TlZn(SO4)Cl (P21/c): calculated and measured properties

### Volume
| source | value | notes |
|---|---|---|
| r²SCAN | 17.52 Å³/atom | calculated |
| lab | 17.54 Å³/atom | diffraction |